Calculated properties

When Ag5AuSn2 (Pmm2) is calculated with PET-OMAD-S (machine-learned potential) (remark: without LO-TO splitting), the ω_max(Γ) is 154 cm⁻¹.
We ran SevenNet-0 (machine-learned potential) on LaYFe2O6 (P4/mmm, #123) (remark: without LO-TO splitting) and found that its ω_max(Γ) is 708 cm⁻¹.
We ran MACE-MPA-0 (machine-learned potential) on IrCu (P4/mmm) (remark: without LO-TO splitting) and found that its ω_max(Γ) is 209 cm⁻¹.
We ran MACE-MPA-0 (machine-learned potential) on Sr2HfZrO6 (Amm2) (remark: without LO-TO splitting) and found that its ω_max(Γ) is 783 cm⁻¹.
We ran LDA on Cd2Br3I (P-6m2, #187) (remark: without LO-TO splitting) and found that its ω_max(Γ) is 196 cm⁻¹.
When 1T-HfSe2 ([11-20], [0001] shear strain component = +2.4%) is calculated with MACE-MPA-0+D3(BJ) (machine-learned potential) (remark: without LO-TO splitting), the ω_max(Γ) is 213 cm⁻¹.
We ran MACE-MPA-0 (machine-learned potential) on MgNi2O4 (Fd-3m) (remark: without LO-TO splitting) and found that its ω_max(Γ) is 558 cm⁻¹.
Experiment gives Ge (Fd-3m) a highest zone-centre phonon of 301 cm⁻¹ (Raman spectroscopy). When 4H-Ge is calculated with PET-OMat-S (machine-learned potential) (remark: without LO-TO splitting), the ω_max(Γ) is 277 cm⁻¹.